DFT results

Formula & Space group & Theory & Modulus of rigidity [GPa] & Young's modulus (Y) [GPa] & observed \\
\hline
MgBe$_{3}$SiP$_{4}$ & No. 186 & r2SCAN meta-GGA & 72 & 173 & - \\
Zr$_{3}$O & No. 180 & DFT (PBEsol) & 66 & 170 & - \\
Co$_{2}$MnAl & No. 123 & r2SCAN meta-GGA & 112 & 276 & - \\
chalcopyrite magnesium silicon nitride & - & r2SCAN meta-GGA & 107 & 269 & MgSiN2 (Pna21): shear modulus = 113 GPa (powder), Young's modulus = 281 GPa (powder) \\
Sc$_{4}$In$_{2}$O$_{9}$ & No. 165 & r2SCAN meta-GGA & 79 & 208 & - \\
C11b molybdenum disilicide & - & DFT (PBEsol) & 190.5 & 444 & shear modulus = 162.9 GPa (tetragonal, 298 K, sample density 5.966 g/cm3, about 95% dense), Young's modulus = 407 GPa (ceramic, sintered) \\
TiTaFe4Ge2 & P4/mmm & r2SCAN meta-GGA & 99 & 244 & - \\
La$_{6}$MnTe$_{2}$ & No. 189 & r2SCAN meta-GGA & 20 & 51 & - \\
chalcopyrite beryllium silicon nitride & No. 122 & r2SCAN meta-GGA & 188 & 447 & - \\
Fe3Si4O12 & P-1 & r2SCAN+U+rVV10 & 35.7 & 92.3 & - \\
Mn$_{4}$ZnGa & No. 156 & r2SCAN meta-GGA & 44 & 113 & - \\
Mn$_{2}$RhIr & No. 123 & r2SCAN meta-GGA & 125 & 310 & - \\
Hf4Ir3Cu & Pm & r2SCAN meta-GGA & 54 & 148 & - \\
Ni$_{3}$Fe$_{6}$TeO$_{15}$ & No. 155 & r2SCAN+U & 85 & 223 & - \\
Ca$_{2}$NiCoN$_{2}$ & No. 47 & DFT (PBEsol) & 61 & 156 & - \\
pyrochlore Gd$_{2}$Mn$_{2}$O$_{7}$ & - & r2SCAN+U & 114 & 287 & - \\